Simulation summary

PBEsol predicts that δ-tungsten carbide has a c-axis resistivity–mean free path product of 27.75 10⁻¹⁶ Ω m². WC predicts that half-Heusler TiCoSb [F-43m] (+1.2% biaxial strain in the (001) plane) has a strain energy E$_{s}$ of 4.672 meV per atom and an average in-plane normal stress (+ tensile, − compressive) of 3.733 GPa. PET-MAD-S 1.6 (machine-learned potential) gives calcium cyanamide (CaCN$_{2}$) [No. 166] ((0001)-plane biaxial strain: -0.75%) a volume of 14 Å3/atom. In experiments on unstrained CaCN2 (R-3m), the volume is 14.54 Å³/atom (diffraction). r²SCAN gives SiRuGe [P4/nmm] a c$_{33}$ of 360.8 GPa, a c$_{44}$ of 73.15 GPa, a directionally averaged bare plasma frequency of 3.480 eV, an intraband plasma frequency ω$_{p}$ (E ∥ ab) of 3.118 eV, an unscreened plasma frequency along c of 4.110 eV and a directionally averaged resistivity–mean free path product of 24.71 10⁻¹⁶ Ω m². LDA (VWN) gives Pb$_{3}$La [No. 221] an electronic density of states near the Fermi level (within about 0.4 eV) of 0.628 states/eV per atom. LAK predicts that TiPbSe$_{3}$ [No. 99] has a volume of 30 Å3/atom. HSE06@PBE gives potassium tantalum oxide (KTaO$_{3}$) [No. 221] (-3.6% biaxial strain in (001), no Poisson relaxation) a computed smallest direct gap of 4.637 eV. In the lab, unstrained KTaO3 (Pm-3m) shows a smallest direct gap of 4.15 eV (295 K, spectroscopic ellipsometry). PBEsol gives ordered In$_{0.75}$Ga$_{0.25}$As [No. 115] a D$_{calc}$ of 5.523 g/cm³, an average distance from each atom to its closest neighbor of 2.577 angstrom, a cell length a of 4.230 angstrom, a c of 11.99 angstrom and a mean distance between the arsenic site and the 4 closest atoms of 2.594 angstrom.